{"formula": "HfW4Si3C8", "sg": "P3m1", "xc": "r2SCAN meta-GGA", "length of lattice vector a [Å]": 3.165, "c-axis lattice parameter [Å]": 22.62, "density [g/cm3]": 9.260, "mean NN distance [Å]": 1.960, "minimum first-shell coordination distance d_min of C [Å]": 1.904, "longest C bond length in the first coordination shell [Å]": 2.211}
{"formula": "orthorhombic Cs2Cu2ZrTe4", "sg": "C222, orthorhombic", "xc": "HSE06 hybrid DFT", "length of lattice vector a [Å]": 6.335, "lattice parameter b [Å]": 15.52, "c-axis lattice parameter [Å]": 6.339, "density [g/cm3]": 5.299, "mean NN distance [Å]": 2.975, "minimum first-shell coordination distance d_min of Zr [Å]": 2.724}
{"formula": "Co2AgCuAl6", "sg": "P3m1", "case": "at 12 GPa", "xc": "r2SCAN meta-GGA", "length of lattice vector a [Å]": 3.971, "c-axis lattice parameter [Å]": 9.888, "density [g/cm3]": 5.548, "mean NN distance [Å]": 2.344, "minimum first-shell coordination distance d_min of Co [Å]": 2.281, "longest Co bond length in the first coordination shell [Å]": 2.718}
{"formula": "BaV4O6", "sg": "P4/mmm", "xc": "r2SCAN meta-GGA", "length of lattice vector a [Å]": 3.916, "c-axis lattice parameter [Å]": 7.849, "density [g/cm3]": 6.031, "mean NN distance [Å]": 2.015}
{"formula": "CBr2Se4", "sg": "Pna21", "case": "at 1.5 GPa", "lab value": "CBr2Se4 (Pna21): a = 21.169, b = 4.176, c = 8.496 Å (diffraction, on the paper's own axes)", "xc": "r2SCAN+D3(BJ)", "length of lattice vector a [Å]": 20.45, "lattice parameter b [Å]": 3.971, "c-axis lattice parameter [Å]": 8.533, "density [g/cm3]": 4.676, "mean NN distance [Å]": 2.121, "minimum first-shell coordination distance d_min of C [Å]": 1.832}
{"formula": "alpha-tetrathiafulvalene (C6H4S4)", "sg": "P21/c, monoclinic", "case": "8 GPa", "lab value": "C6H4S4 (P21/c): a = 7.352, b = 4.018, c = 13.901 Å (single crystal, 290 K, single-crystal X-ray diffraction, on the paper's own axes)", "xc": "r2SCAN+D3(BJ)", "length of lattice vector a [Å]": 6.840, "lattice parameter b [Å]": 3.458, "c-axis lattice parameter [Å]": 12.66, "density [g/cm3]": 2.308, "mean NN distance [Å]": 1.299, "minimum first-shell coordination distance d_min of C [Å]": 1.074}
{"formula": "trigonal CsRbMgFeH6", "sg": "P3m1, trigonal", "xc": "HSE06 hybrid DFT", "length of lattice vector a [Å]": 6.173, "c-axis lattice parameter [Å]": 4.791, "density [g/cm3]": 3.199, "mean NN distance [Å]": 1.949}
{"formula": "tetragonal BeZn3Te4", "sg": "I-42m, tetragonal", "xc": "DFT (PBEsol)", "length of lattice vector a [Å]": 5.955, "c-axis lattice parameter [Å]": 11.89, "density [g/cm3]": 5.636, "mean NN distance [Å]": 2.513}
{"formula": "monoclinic Ti2V2Si2C", "sg": "Cm, monoclinic", "case": "9 GPa", "xc": "r2SCAN meta-GGA", "length of lattice vector a [Å]": 9.848, "lattice parameter b [Å]": 2.946, "c-axis lattice parameter [Å]": 7.164, "density [g/cm3]": 5.010, "mean NN distance [Å]": 2.143, "minimum first-shell coordination distance d_min of Si [Å]": 2.411}
{"formula": "NbPt3", "sg": "I4/mmm", "xc": "r2SCAN meta-GGA", "length of lattice vector a [Å]": 3.941, "c-axis lattice parameter [Å]": 8.066, "density [g/cm3]": 17.98, "mean NN distance [Å]": 2.787, "minimum first-shell coordination distance d_min of Pt [Å]": 2.787, "longest Pt bond length in the first coordination shell [Å]": 2.819}
{"formula": "orthorhombic carbon dioxide", "sg": "Cmce, orthorhombic", "case": "1 GPa", "lab value": "CO2 (dry ice, Pa-3) at ambient pressure: density 1560 kg/m³", "xc": "r2SCAN+rVV10", "length of lattice vector a [Å]": 5.138, "lattice parameter b [Å]": 4.642, "c-axis lattice parameter [Å]": 6.330, "density [g/cm3]": 1.936, "mean NN distance [Å]": 1.160, "minimum first-shell coordination distance d_min of C [Å]": 1.160}
{"formula": "monoclinic HfTeSe4", "sg": "C2/m, monoclinic", "xc": "r2SCAN+D3(BJ)", "length of lattice vector a [Å]": 13.98, "lattice parameter b [Å]": 3.827, "c-axis lattice parameter [Å]": 6.784, "density [g/cm3]": 6.474, "mean NN distance [Å]": 2.696, "β angle of the conventional unit cell [degrees]": 118.5}
{"formula": "tetragonal PdAuIn", "sg": "I4mm, tetragonal", "case": "uniaxial strain ∥ [001]: -2.25%", "xc": "r2SCAN meta-GGA", "length of lattice vector a [Å]": 3.510, "c-axis lattice parameter [Å]": 8.633, "density [g/cm3]": 13.06, "mean NN distance [Å]": 2.840, "minimum first-shell coordination distance d_min of Au [Å]": 2.842, "longest Au bond length in the first coordination shell [Å]": 2.887}
{"formula": "tetragonal TaCo2Al3", "sg": "P4/mmm, tetragonal", "xc": "r2SCAN meta-GGA", "length of lattice vector a [Å]": 2.832, "c-axis lattice parameter [Å]": 9.699, "density [g/cm3]": 8.109, "mean NN distance [Å]": 2.509}
{"formula": "Sr2Pd2Ag", "sg": "C2/c", "xc": "DFT (PBEsol)", "length of lattice vector a [Å]": 9.998, "lattice parameter b [Å]": 5.771, "c-axis lattice parameter [Å]": 8.426, "density [g/cm3]": 6.999, "mean NN distance [Å]": 2.864, "β angle of the conventional unit cell [degrees]": 104.5}
{"formula": "cubic Cs2PbHgCl6", "sg": "Fm-3m, cubic", "case": "uniaxial strain ∥ [111]: -3.6%", "xc": "HSE06 hybrid DFT", "length of lattice vector a [Å]": 11.00, "density [g/cm3]": 4.433, "mean NN distance [Å]": 2.907, "minimum first-shell coordination distance d_min of Cl [Å]": 2.667, "longest Cl bond length in the first coordination shell [Å]": 2.832, "average strain perpendicular to the loading direction [%]": 1.356}
{"formula": "tetragonal CsFe2As2", "sg": "I4/mmm, tetragonal", "lab value": "a = 3.902, c = 15.14 Å (tetragonal ThCr2Si2 type, single crystal, 300 K, four-circle X-ray diffraction)", "xc": "DFT (PBEsol)", "length of lattice vector a [Å]": 3.698, "c-axis lattice parameter [Å]": 15.18, "density [g/cm3]": 6.312, "mean NN distance [Å]": 2.560}
{"formula": "orthorhombic silicon disulfide", "lab value": "a = 5.564 Å (structure determination, on the paper's own axes), density 2020 kg/m³ (298 K)", "xc": "HSE06+D3", "length of lattice vector a [Å]": 5.564, "lattice parameter b [Å]": 10.18, "c-axis lattice parameter [Å]": 5.534, "density [g/cm3]": 1.954, "mean NN distance [Å]": 2.126, "minimum first-shell coordination distance d_min of Si [Å]": 2.126}
{"formula": "monoclinic AgCu2In5", "sg": "Cm, monoclinic", "xc": "r2SCAN meta-GGA", "length of lattice vector a [Å]": 9.394, "lattice parameter b [Å]": 3.163, "c-axis lattice parameter [Å]": 11.36, "density [g/cm3]": 8.144, "mean NN distance [Å]": 2.800, "β angle of the conventional unit cell [degrees]": 102.1}
{"formula": "monoclinic ZrTiGeSi3", "sg": "C2, monoclinic", "case": "uniaxial strain ∥ [001]: +3.6%", "xc": "r2SCAN meta-GGA", "length of lattice vector a [Å]": 5.023, "lattice parameter b [Å]": 8.557, "c-axis lattice parameter [Å]": 5.245, "density [g/cm3]": 5.081, "mean NN distance [Å]": 2.650, "minimum first-shell coordination distance d_min of Ge [Å]": 2.612}
{"formula": "monoclinic RuFeP2", "sg": "P21/m, monoclinic", "xc": "DFT (PBEsol)", "length of lattice vector a [Å]": 5.313, "lattice parameter b [Å]": 3.049, "c-axis lattice parameter [Å]": 5.954, "density [g/cm3]": 7.539, "mean NN distance [Å]": 2.261, "β angle of the conventional unit cell [degrees]": 91.11}
{"formula": "Ga3N2As", "sg": "R3", "case": "at 3 GPa", "xc": "r2SCAN meta-GGA", "length of lattice vector a [Å]": 5.953, "c-axis lattice parameter [Å]": 16.90, "density [g/cm3]": 5.996, "mean NN distance [Å]": 2.036, "minimum first-shell coordination distance d_min of Ga [Å]": 1.927, "longest Ga bond length in the first coordination shell [Å]": 2.347}
{"formula": "tetragonal LaY4In5", "sg": "P4/mmm, tetragonal", "xc": "r2SCAN meta-GGA", "length of lattice vector a [Å]": 3.790, "c-axis lattice parameter [Å]": 19.04, "density [g/cm3]": 6.490, "mean NN distance [Å]": 3.269}
{"formula": "tetragonal SrCuBi", "sg": "P4/nmm, tetragonal", "xc": "DFT (PBEsol)", "length of lattice vector a [Å]": 4.697, "c-axis lattice parameter [Å]": 7.162, "density [g/cm3]": 7.569, "mean NN distance [Å]": 2.925}